Computed values

* Ga3Lu13Ni2 (Immm), spin polarization neglected: r2SCAN V/N 25 Å3/atom
* Al2B2O11P2 (Imm2): r2SCAN V/N 20 Å3/atom
* TmRhBi (P-62m): r2SCAN enthalpy of formation -0.8 eV per atom
* CdLa2Te4 (I-42d): r²SCAN+rVV10 mass density 6.68 g cm⁻³, E_hull (compound itself excluded from the hull) 105 meV per atom, atomization energy per atom 4.22 eV per atom
* Cl6Cs2Th (Fm-3m): HSE06 computed minimum vertical gap between the valence and conduction bands 6.39 eV
* AsGe2Mn3 (Cmcm): r2SCAN maximum on-site magnetic moment 3.42 μ_B, μ_0M_s 1.13 T, modulus of the electron spin polarization P(EF) 5 %, energetic preference for ferromagnetism over the lowest-lying alternative ordering 94.9 meV per magnetic atom
* V3AlC (Pm-3m): r2SCAN enthalpy of formation -0.3 eV per atom
* LuPtGe (P-6m2): r2SCAN enthalpy of formation -1.1 eV per atom
* CoGeIrMn (F-43m): r2SCAN enthalpy of formation -0.3 eV per atom
* I5KZn2 (C2): r2SCAN mass density 3.84 g cm⁻³, E_hull (compound itself excluded from the hull) 31 meV per atom, atomization energy per atom 2.19 eV per atom
* chalcopyrite MgN2Si: r²SCANh enthalpy of formation -1.4 eV per atom
* F2Hg (Fm-3m): HSE06 computed minimum vertical gap between the valence and conduction bands 2.90 eV, mass density 9.19 g cm⁻³
* FeHfSi (P-62m): r2SCAN magnetic moment per atom 0.0 μB/atom
* Mn5NNa5P4 (P4/n), transition: Néel: r²SCAN linear response Néel temperature in the mean-field approximation (linear response) 1494 K, Weiss temperature from linear-response exchange parameters -3145 K, energy width of the spin-wave dispersion from a linear-response (LR) calculation 184 meV
* F6FeV (Fm-3m): r²SCAN+U maximum on-site magnetic moment 4.06 μ_B, μ_0M_s 0.30 T, energetic preference for ferromagnetism over the lowest-lying alternative ordering -34.3 meV per magnetic atom
* Be3Co2Lu (P6/mmm): r2SCAN magnetic moment per atom 0.0 μB/atom
* AsF8Sb (P1): r²SCAN+D3 V/N 15 Å3/atom; vs lab value: AsF8Sb (P21/m): volume = 15.48 Å³/atom (diffraction)
* Co4GdSi3Zn (I4mm): r2SCAN enthalpy of formation -0.5 eV per atom
* AlNiY2 (Amm2): r2SCAN enthalpy of formation -0.4 eV per atom
* CoF4 (Cmc21): r2SCAN V/N 17 Å3/atom
* F6MnPb2 (Imm2): r²SCAN+U mass density 7.12 g cm⁻³; vs lab value: F6MnPb2 (tetragonal, P42/nbc): density = 7.1 g/cm³ (powder, pycnometry)
* Ba2CsF9Li2Mg (P63/mmc): r2SCAN magnetic moment per atom 0.0 μB/atom
* Sr2Pt11Au6 (R-3m): r2SCAN mass density 16.60 g cm⁻³, E_hull (compound itself excluded from the hull) 64 meV per atom, atomization energy per atom 4.87 eV per atom, DOS at EF 0.58 per eV per atom
* Li2(BF4)F (I41/amd): GW (G0W0@r²SCAN) computed energy band gap 13.3 eV
* Br5Hg2I3K4 (P1): r²SCAN+rVV10 magnetic moment per atom 0.0 μB/atom
* Au3Cs2KP2 (R-3m): HSEsol computed minimum vertical gap between the valence and conduction bands 1.79 eV, computed fundamental gap including spin–orbit effects 1.68 eV, mass density 6.49 g cm⁻³, E_hull (compound itself excluded from the hull) 45 meV per atom
* Bi2CuRbTe4 (Cmcm): r²SCAN+rVV10 magnetic moment per atom 0.0 μB/atom
* CsInS2 (I-4): PBE enthalpy of formation -0.9 eV per atom
* INa5O6 (C2/m): PBE enthalpy of formation -1.3 eV per atom
* HgLiNaO2 (P4/nmm): r2SCAN bulk modulus K 52 GPa
* CsInGe2Te6 (P1): r²SCAN+rVV10 magnetic moment per atom 0.0 μB/atom
* GdTe6Ti3 (R-3): r2SCAN mass density 6.07 g cm⁻³, E_hull (compound itself excluded from the hull) 50 meV per atom, atomization energy per atom 4.18 eV per atom